Compound & Space group & Theory & Result & expt. \\
\hline
Rb2PdI2Br2 & #25 & r²SCAN+rVV10 shifted to the HSE06 gap & static refractive index n(0) 1.89; electronic contribution to the dielectric constant 3.58; 589 nm refractive index 2.00; optical birefringence (λ → ∞) 0.310; optical birefringence at 589 nm 0.430; direct absorption edge (α = 1 μm⁻¹) 2.80 eV & - \\
Tl2Zr(AsO4)2 & P-3 & r²SCAN shifted to the HSE06 gap & static refractive index n(0) 1.86; electronic contribution to the dielectric constant 3.46; 589 nm refractive index 1.90; optical birefringence (λ → ∞) 0.010; optical birefringence at 589 nm 0.009; Abbe value 29 & - \\
AgMgIrF6 & #163 & r²SCAN shifted to the HSE06 gap + SOC & static refractive index n(0) 1.60; electronic contribution to the dielectric constant 2.55; 589 nm refractive index 1.62; optical birefringence (λ → ∞) 0.020; optical birefringence at 589 nm 0.019; Abbe value 42 & - \\
AuPF6 & Fm-3m & r²SCAN shifted to the HSE06 gap & static refractive index n(0) 1.39; electronic contribution to the dielectric constant 1.94; 589 nm refractive index 1.40; Abbe value 57; direct absorption edge (α = 1 μm⁻¹) 4.14 eV; calculated absorption onset relative to the band gap 0.72 eV & - \\
Cs2Hg2UBr6 & #12 & r²SCAN+rVV10 shifted to the HSE06 gap & static refractive index n(0) 1.88; electronic contribution to the dielectric constant 3.54; 589 nm refractive index 1.94; optical birefringence (λ → ∞) 0.053; optical birefringence at 589 nm 0.066; direct absorption edge (α = 1 μm⁻¹) 3.25 eV & - \\
C18H16O3 & #2 & r²SCAN+rVV10 shifted to the HSE06 gap & static refractive index n(0) 1.77; electronic contribution to the dielectric constant 3.14; 589 nm refractive index 1.82; optical birefringence (λ → ∞) 0.286; optical birefringence at 589 nm 0.326; Abbe value 22 & - \\
MgThSe3 & #63 & r²SCAN shifted to the HSE06 gap & static refractive index n(0) 2.77; electronic contribution to the dielectric constant 7.65; 589 nm refractive index 3.04; optical birefringence (λ → ∞) 0.141; optical birefringence at 589 nm 0.187; direct absorption edge (α = 1 μm⁻¹) 2.58 eV & - \\
Ba3SrPa2N6 & #12 & r²SCAN shifted to the HSE06 gap & static refractive index n(0) 2.62; electronic contribution to the dielectric constant 6.84; 589 nm refractive index 2.95; optical birefringence (λ → ∞) 0.097; optical birefringence at 589 nm 0.131; direct absorption edge (α = 1 μm⁻¹) 1.48 eV & - \\
C2H12O4S & #14 & r²SCAN+rVV10 shifted to the HSE06 gap & static refractive index n(0) 1.55; electronic contribution to the dielectric constant 2.40; 589 nm refractive index 1.56; optical birefringence (λ → ∞) 0.067; optical birefringence at 589 nm 0.070; Abbe value 59 & - \\
BiScIn2O6 & R3 & r²SCAN shifted to the HSE06 gap & static refractive index n(0) 2.19; electronic contribution to the dielectric constant 4.80; 589 nm refractive index 2.27; optical birefringence (λ → ∞) 0.058; optical birefringence at 589 nm 0.059; Abbe value 20 & - \\
Cs2Pt3US6 & Fmmm & r²SCAN+rVV10 shifted to the HSE06 gap & static refractive index n(0) 2.45; electronic contribution to the dielectric constant 5.98; 589 nm refractive index 2.66; optical birefringence (λ → ∞) 0.234; optical birefringence at 589 nm 0.410; direct absorption edge (α = 1 μm⁻¹) 2.19 eV & - \\
Na2Cu2Si4O11·2H2O & P-1 & r²SCAN shifted to the HSE06 gap & static refractive index n(0) 1.58; electronic contribution to the dielectric constant 2.49; 589 nm refractive index 1.59; optical birefringence (λ → ∞) 0.062; optical birefringence at 589 nm 0.073; Abbe value 50 & - \\
LiHP2O6 & #15 & r²SCAN shifted to the HSE06 gap & static refractive index n(0) 1.53; electronic contribution to the dielectric constant 2.33; 589 nm refractive index 1.54; optical birefringence (λ → ∞) 0.056; optical birefringence at 589 nm 0.058; Abbe value 84 & - \\
Fe(NO3)3·5H2O & #2 & r²SCAN+U+rVV10 shifted to the HSE06 gap & static refractive index n(0) 1.64; electronic contribution to the dielectric constant 2.68; 589 nm refractive index 1.67; optical birefringence (λ → ∞) 0.163; optical birefringence at 589 nm 0.174; Abbe value 29 & - \\
GeS & #11 & r²SCAN+rVV10 shifted to the HSE06 gap & static refractive index n(0) 3.67; electronic contribution to the dielectric constant 13.5; 589 nm refractive index 4.46; optical birefringence (λ → ∞) 1.112; optical birefringence at 589 nm 2.555; direct absorption edge (α = 1 μm⁻¹) 0.83 eV & GeS (Pnma): refractive index 3.48 (at 589 nm), electronic permittivity 14.8 (along c) \\
K3NaP2O7 & C2221 & r²SCAN shifted to the HSE06 gap & static refractive index n(0) 1.52; electronic contribution to the dielectric constant 2.30; 589 nm refractive index 1.53; optical birefringence (λ → ∞) 0.010; optical birefringence at 589 nm 0.010; Abbe value 78 & - \\